Formula, Space group, Case, expt., Method, Result
Li2TlAsS4, I-42m, +0.5% equibiaxial strain in (100), -, PET-OMat-S (machine-learned potential), strain-induced change in total energy 0.141 meV atom⁻¹; average in-plane stress (σxx + σyy)/2 (tensile > 0) 0.190 GPa
SrSnP2O8, C2/m, -, "SrSnP2O8 (C2/c): volume 13.23 Å³/atom (293 K, diffraction)", SevenNet-l3i5 (machine-learned potential), cell volume per atom 13.9 Å^3/atom
h-BN-type ZnO, -, -, "ZnO (P63mc): band gap 3.24 eV (powder, diffuse reflectance)", HSE06, calculated minimum vertical band gap 2.757 eV
LiInC, P63/mmc, -, -, PET-OMAD-S (machine-learned potential), min. optical phonon freq. at Γ (imag. as negative) -175.2 cm-1
KAuCl4 (potassium gold chloride), P2_1/c, -, volume 27.61 Å³/atom (diffraction), PBEsol, cell volume per atom 27.9 Å^3/atom
Cs2TiF2Br4, C2/m, -, -, HSEsol, calculated band gap 2.70 eV
PbPtO3 (lead platinum oxide), Cmcm, -, -, r2SCAN, cell volume per atom 13.1 Å^3/atom
AgCo3CuAl3, P4mm, -, -, MACE-MPA-0 (machine-learned potential), bulk modulus B0 142 GPa
Ni-Al-Zn-Ga compound Ni3AlZn2Ga, C2/m, -2.4% equibiaxial strain in (010), -, r2SCAN, longest Zn–X distance (X = first-shell neighbor) 2.456 Å; out-of-plane strain normal to (010) 1.743 %
Sn3HfS3Se5, P3m1, +1% biaxial strain in the (0001) plane, -, r2SCAN+rVV10, median energy of optical excitations 4.822 eV; strain-induced change in total energy 2.174 meV atom⁻¹; average in-plane stress (σxx + σyy)/2 (tensile > 0) 1.418 GPa
ZrTiNi2Si2 (zirconium titanium nickel silicide), P-4m2, -, -, PBEsol, min. optical phonon freq. at Γ (imag. as negative) 163.5 cm-1
WV2S4Se2, P-6m2, constrained to the WTa2S4Se2 lattice, -, HSE06+D3(BJ), net spin moment 0.23 Bohr magnetons per atom